Q: What does GW (G₀W₀@PBE) give for ordered AlAs0.5Sb0.5 (space group P-4m2)?
A: The theoretical band gap E_g is 1.37 eV.

Q: What does rev-vdW-DF2 give for NbMo3Se8 (space group P-6m2) (on the lattice of NbMo3S8)?
A: The mean nearest-neighbor separation is 2.517 Å and the mean Se-site bond distance (CN = 3) is 2.517 Å.

Task: estimate the PBE result for Na2MnZnSb2 (space group P-4m2) ((001)-plane biaxial strain: +1%).
Answer: mean atomic volume 24.8 Å^3/atom

Q: What does PBEsol+U give for ZrTiO4 (space group Pc)?
A: The theoretical band gap E_g is 3.22 eV.
As measured, ZrTiO4 (alloy, Pbcn) has a band gap of 3.65 eV (diffuse reflectance at room temperature).

Task: estimate the SevenNet-l3i5 (machine-learned potential) result for PtMnSb (space group I-4m2) (remark: not the ground state; doubtful).
Answer: B_0 108 GPa

Task: estimate the GW (G₀W₀@PBE) result for ordered In0.75Ga0.25N (space group Cm).
Answer: theoretical direct gap E_g,dir 0.632 eV

Task: estimate the PET-OMat-S (machine-learned potential) result for Cs2Ge2Cl3Br3 (space group P4mm).
Answer: formation energy from the elements -1.37 eV/atom

Q: What does revTPSS give for Pb3SnTi2O9 (space group Pmm2) (remark: doubtful)?
A: The hole effective mass (harmonic mean over directions) is 0.633 m0.

Task: estimate the PBEsol result for Mn2Co3Ni3 (space group Pmm2) ([100], [001] shear strain component = +2.25%).
Answer: magnetic moment per atom 0.86 μ_B/atom

Q: What does rigid-ion Morse (force field) give for ordered Sn0.75Si0.25O2 (space group R-3)?
A: The elastic tensor component C44 is 100.6 GPa, the polycrystalline Poisson's ratio ν (Hill average) is 0.304, the polycrystalline longitudinal elastic wave velocity v_l is 7.593 km s⁻¹, the aggregate shear-wave velocity V_S is 4.027 km s⁻¹ and the Debye temperature derived from elastic moduli is 616.2 K.

Q: What does PBE give for Pb2SbBr (space group P3m1)?
A: The density is 6.470 g/cc, the mean nearest-neighbor separation is 3.128 Å, the lattice parameter along the a axis is 4.611 Å, the cell length c is 8.586 Å and the mean Br-site bond distance (CN = 4) is 3.242 Å.

Q: What does LDA give for Fe (space group I4/mmm) (-0.8% [100] uniaxial strain)?
A: The magnetic moment per atom is 0.00 μ_B/atom.
Experimentally, Fe (bct, I4/mmm) has a saturation moment per atom of 2.2 μB (40 K, 0.8 nm film on MgO(001), Au capped, polarised neutron reflection).

Q: What does PET-MAD-S 1.6 (machine-learned potential) give for Sc2Sb2SeTe5 (space group Pm)?
A: The B_0 is 28 GPa.

Task: estimate the PBE result for KNaBi2O6 (space group R3) (lattice parameters set to KNaNb2O6 values).
Answer: mean nearest-neighbor separation 2.143 Å

Task: estimate the PW91 result for rock-salt ScAs.
Answer: electronic DOS g(E_F) 0.132 states/eV per atom

Task: estimate the rev-vdW-DF2 result for a sheet of PdNb2S6 (-1% biaxial strain in its plane).
Answer: density of states N(E) averaged over approximately E_F ± 0.2 eV 0.161 states/eV per atom, E(ε) − E(0) 2.432 meV per atom and mean in-plane 2D stress (positive = tensile) -1.181 N/m

Task: estimate the r²SCAN result for ordered Mg0.5Zn0.5Te (space group Cm).
Answer: density 4.600 g/cc, mean nearest-neighbor separation 2.687 Å, lattice parameter along the a axis 7.702 Å, length of lattice vector b 13.33 Å, cell length c 7.275 Å and β angle of the conventional unit cell 90.03 °

Q: What does optB86b-vdW give for LiSbO3 (space group R-3)?
A: The electron band mass is 0.44 m0.

Task: estimate the r²SCAN result for TaW2Mo2C5 (space group P3m1) (ordered P3m1 structure with 20% unlike-atom pairs).
Answer: lattice parameter along the a axis 2.934 Å, cell length c 14.20 Å, density 12.56 g/cc and mean nearest-neighbor separation 2.194 Å

Q: What does SCAN give for ordered Ge0.75Sn0.25 (space group P3m1)?
A: The density of states N(E) averaged over approximately E_F ± 0.2 eV is 0.171 states/eV per atom.

Task: estimate the TPSS result for RbOH (space group Cmcm) (remark: doubtful: it relaxed to a cell whose proportions differ from the given one's by over 8%).
Answer: electron band mass 0.52 m0

Task: estimate the r²SCAN result for a 2D sheet of WSe2.
Answer: IP 5.34 eV

Task: estimate the HSE06@PBE result for Al7P3As4 (space group C2).
Answer: theoretical band gap E_g 2.17 eV

Q: What does PBE give for YTiZr2 (space group P3m1) ((0001)-plane biaxial strain: -1.5%)?
A: The relative change in the (0001) interplanar spacing is 1.170 %.

Q: What does SevenNet-l3i5 (machine-learned potential) give for SbB4As5 (space group R3m)?
A: The G_VRH is 28.41 GPa, the isotropic Young's modulus in the Voigt–Reuss–Hill (VRH) scheme is 77.17 GPa, the elastic tensor component C11 is 150.7 GPa, the elastic tensor component C12 is 61.62 GPa, the elastic tensor component C13 is 65.76 GPa and the elastic tensor component C33 is 129.5 GPa.

Task: estimate the r²SCAN result for a sheet of ScTeCl (on the lattice of GaTeCl) (remark: doubtful).
Answer: mean first-shell distance at the Sc site 2.269 Å

Q: What does r²SCAN give for Pb2TiSnO6 (space group P4/mmm)?
A: The theoretical direct gap E_g,dir is 2.200 eV.

Task: estimate the SevenNet-l3i5 (machine-learned potential) result for TiCl2 (space group Fm-3m).
Answer: formation energy from the elements -1.10 eV/atom
Experimentally, TiCl2 (P-3m1) has a formation enthalpy of -513.8 kJ/mol, or -1.775 eV/atom (298 K).

Task: estimate the WC result for CoNi3 (space group R-3m) (-0.5% [0001] uniaxial strain).
Answer: magnetic moment per atom 0.86 μ_B/atom
Experimentally, unstrained CoNi3 (alloy, Fm-3m) has a saturation moment per atom of 0.9625 μB (magnetic induction).

Task: estimate the PBEsol result for corundum-type In2O3 (+3% equibiaxial strain in (0001), other strain components zero).
Answer: theoretical band gap E_g 0.64 eV
When unstrained In2O3 (corundum (α), R-3c) is measured, the optical gap is 3.7 eV.

Q: What does r²SCAN give for Sr2AgInO4 (space group P4/mmm) (remark: doubtful: it includes the strain energy of another functional's geometry)?
A: The formation energy from the elements is -1.99 eV/atom.

Task: estimate the r²SCAN result for B2 TiCo (remark: without LO-TO splitting).
Answer: maximum zone-center phonon frequency (no LO-TO splitting) 244 1/cm